Calculations on LiYHfZr (P3m1) with GGA-PBEsol yield a density of states within about 0.4 eV of the Fermi energy of 1.093 states/eV per atom.
Calculations on Bi substituting for Sn (next to 4 S and 2 Se) in Sn4S5Se3 (Cm) (12.5% Bi) with LAK yield a calculated width of the largest electronic gap close to EF of 0.372 eV and a calculated occupied-unoccupied gap of 0.000 eV. When undoped SnS1.25Se0.75 (alloy, P-3m1) is measured, the optical gap is 1.71 eV (300 K, piezoreflectance).
Calculations on the (001) surface of Ti2C (Fd-3m) (8.6 Å film) with GGA-PBEsol (remark: doubtful: it includes the strain energy of another functional's geometry) yield a γ_surf of 2.14 J/m².
Calculations on InGa₃Te₂Se₂ (P3m1, trigonal) with PBE+D3(BJ) yield a K0 of 28 GPa.
Calculations on a (112̄0)-oriented film of CaAl₂Si₂ (approximately 8 Å thick) with GGA-PBEsol yield a lattice parameter along the a axis of 6.983 angstrom, a unit-cell edge length b of 7.154 angstrom, an average nearest-neighbor distance ⟨dNN⟩ of 2.568 angstrom and a geometric thickness (center to center of the outermost atoms) of 6.538 angstrom.
With r2SCAN+D4, we obtain for C incorporated on the N sublattice in α-trilithium nitride (+1% (0001) epitaxial strain, dopant fraction 1/8) a calculated width of the largest electronic gap close to EF of 0.759 eV and a calculated occupied-unoccupied gap of 0.000 eV. Experiment gives undoped Li3N (P6/mmm) a band gap of 2.2 eV (300 K).
With PBE0, we obtain for a 2D sheet of Hf₂Zr₃S₁₀ a calculated width of the largest electronic gap close to EF of 2.756 eV and a calculated occupied-unoccupied gap of 2.756 eV.
With GGA-PBEsol, we obtain for the (11-20) surface of In4NP2As (R3m) (10.1 Å film) a γ_surf of 0.45 J/m².
With GGA-PBEsol, we obtain for Sc₆TaNbO₁₄ (C2, monoclinic) (remark: doubtful: it includes the strain energy of another functional's geometry) a Sc₃TaO₇–Sc₃NbO₇ mixing energy (C2221 endmembers as reference) of -0.067 meV per atom.
Calculations on the (112̄0) surface of CuPt-ordered In₂PAs (8.5-Å-thick slab) with HSE yield a calculated min. direct gap of 1.766 eV.
Calculations on Au₃AgIn (P3m1, trigonal) with PET-OMAD-S (machine-learned potential) yield an E_f of -0.04 eV/atom.
With HSE, we obtain for Br incorporated on the Se sublattice in TiSnS₃Se (P3m1, trigonal) (site fraction 1/4) a calculated occupied-unoccupied gap of 0.000 eV.